N9 Sb1 (space group P-1, triclinic), (0 1 0) slab by r2SCAN+rVV10 => specific surface energy 0.15 J/m²
Ca1 Co1 Ga5 (space group P4/mmm, tetragonal), (1 1 3) slab, without spin polarization by DFT (r2SCAN) => electron work function 3.72 eV
CaHf2N2 (space group R-3m), interstitial He by DFT (r2SCAN) => E_b of one added He atom -1.40 eV, effective volume of one added helium atom 3.0 Å³, change in total magnetization of the cell upon insertion of one He atom 0.94 μ_B
B1 Fe1 (space group Cmcm, orthorhombic), (0 1 0) slab by DFT (r2SCAN) => electron work function 4.43 eV [experiment: B1 Fe1 (Pnma): work function 3.6 eV]
Mg1 Mn1 O8 V2 (space group C2/m, monoclinic) by r2SCAN+U => modulus of elasticity in shear 57 GPa, Young's modulus E 142 GPa
As8 Sr3 Te3 (space group C2/m, monoclinic) by hybrid DFT (HSE06) => calculated band gap 0.00 eV
Cu1 In1 Ni1 Pt1 (space group Pmmm, orthorhombic), (0 1 0) slab, without spin polarization by DFT (r2SCAN) => specific surface energy 1.61 J/m²
S3 Sc4 Sn1 (space group Pnnm, orthorhombic) by DFT (r2SCAN) => ρ_calc 4.14 g/cm^3, E_hull (compound itself excluded from the hull) 136 meV/atom, cohesive energy per atom 5.18 eV atom⁻¹, D(E_F) 0.47 per eV per atom
Hf6 Lu8 O23 (space group P1, triclinic) by DFT (r2SCAN) => V/N 12.8 Å³/atom
Al2 Be1 Ca1 Gd2 O12 Si2 (space group I4_1/acd, tetragonal) by hybrid DFT (HSE06) => V/N 10.5 Å³/atom
Cs1 Lu2 N5 Zr2 (space group R-3m, rhombohedral) by DFT (r2SCAN) => net magnetic moment μ 0.00 μB/atom
fcc Hg (space group Fm-3m), (100) surface by DFT (r2SCAN) => electron work function 4.58 eV [experiment: Hg (solid, R-3m): work function 4.49 eV]
Co1 Ru1 Sc1 Si1 (space group F-43m, cubic) by DFT (r2SCAN) => modulus of elasticity in shear 111 GPa, Young's modulus E 283 GPa
Ni1 Ta1 Te2 (space group Pmna, orthorhombic) by DFT (r2SCAN) => dominant facet family's share of the equilibrium crystal shape (ECS) area 86 %, Wulff shape elongation 1.18
Mg16Se13S3 (space group P63/mmc), (20-21) surface by DFT (r2SCAN) => specific surface energy 0.65 J/m²
ordered MgBe3Te1.5Se2.5 (space group Pm, monoclinic) by hybrid DFT (HSE06) => calculated smallest valence-to-conduction band separation at the same k-point 3.48 eV
Sb1 Ta1 (space group Fm-3m, cubic), without spin polarization by r2SCAN+rVV10 => formation energy 0.60 eV atom⁻¹
Fe2Pt3Al (space group C2/m) by DFT (r2SCAN) => maximum atomic magnetic moment μ_max 3.23 μ_B, magnetisation μ_0M 0.96 T, Fermi-level spin polarization magnitude 38 %, energy change from FM to the most stable non-FM ordering 39 meV per magnetic atom
ordered In0.5Al0.5Cl2 (space group P2_12_12_1, orthorhombic) by DFT (r2SCAN) => STH binding energy 1.34 eV, depth of the hole polaron level 3.06 eV
Bi2 O4 Pb1 (space group Cmcm, orthorhombic) by optB86b-vdW => exfoliation energy per unit area 23.4 meV/Å²
Li2AgI3 (space group Cmc21) by r2SCAN+rVV10 => ρ_calc 4.22 g/cm^3, E_hull (compound itself excluded from the hull) 10 meV/atom, cohesive energy per atom 2.79 eV atom⁻¹
λ-LaBO3 by hybrid DFT (HSE06) => V/N 12.4 Å³/atom [experiment: volume 12.39 Å³/atom (296 K, diffraction)]
Y3As2Se (space group Immm) by DFT (r2SCAN) => V/N 24.4 Å³/atom
Cs1 Ga2 Ir4 Si2 (space group P4/mmm, tetragonal) by DFT (r2SCAN) => V/N 19.4 Å³/atom